Simulation summary

| formula | space group | system | experimental value | method | volume [Å³ per atom] |
|---|---|---|---|---|---|
| Sc4S3O4 | Amm2 | - | - | DFT (PBEsol) | 13.8 |
| ScTi2Zn6 | P6/mmm | - | - | TM | 15.2 |
| silicon carbide | Cmmm | (001) in-plane biaxial strain of +1.6% | unstrained SiC (R3m): volume = 10.33 Å³/atom (diffraction) | HSE06+D3(BJ) | 14.5 |
| CoRh3Si8 | Pm-3m | - | - | r2SCAN meta-GGA | 14.3 |
| RbNaPtF6 | P312 | - | - | r²SCAN+SOC | 18.4 |
| MgHgZn2S4 | P3m1 | - | - | DFT (PBEsol) | 21.5 |
| HfWTiN3 | P-3m1 | - | - | HSEsol | 10.1 |
| HfPt | P2_1/m | - | HfPt (Pm-3m): volume = 16.85 Å³/atom (diffraction) | r2SCAN meta-GGA | 18.7 |
| WCo2Ga | P4/mmm | - | - | r2SCAN meta-GGA | 12.1 |
| strontium yttrium oxide | Cmcm | - | SrY2O4 (Pnma): volume = 14.58 Å³/atom (diffraction) | DFT (PBEsol) | 14.6 |
| Pb2GeSiS8 | C2/m | - | - | r²SCAN+rVV10 | 21.7 |
| HfTiAu2 | P4mm | - | - | HSE06 hybrid DFT | 18.1 |
| Ta2WMo | Fm-3m | - | - | OFR2 | 16.5 |
| B20 nickel monosilicide | P2_13 | uniaxially strained by +2.4% along [111] | unstrained NiSi (Pnma): volume = 12.10 Å³/atom (diffraction) | DFT-LDA | 10.9 |
| rock salt tin(II) sulfide | - | - | volume = 24.39 Å³/atom (diffraction) | optB88-vdW | 26.0 |
| Ag4TeS7 | P1 | +1.2% biaxial strain in the (001) plane | - | DFT (PBEsol) | 21.6 |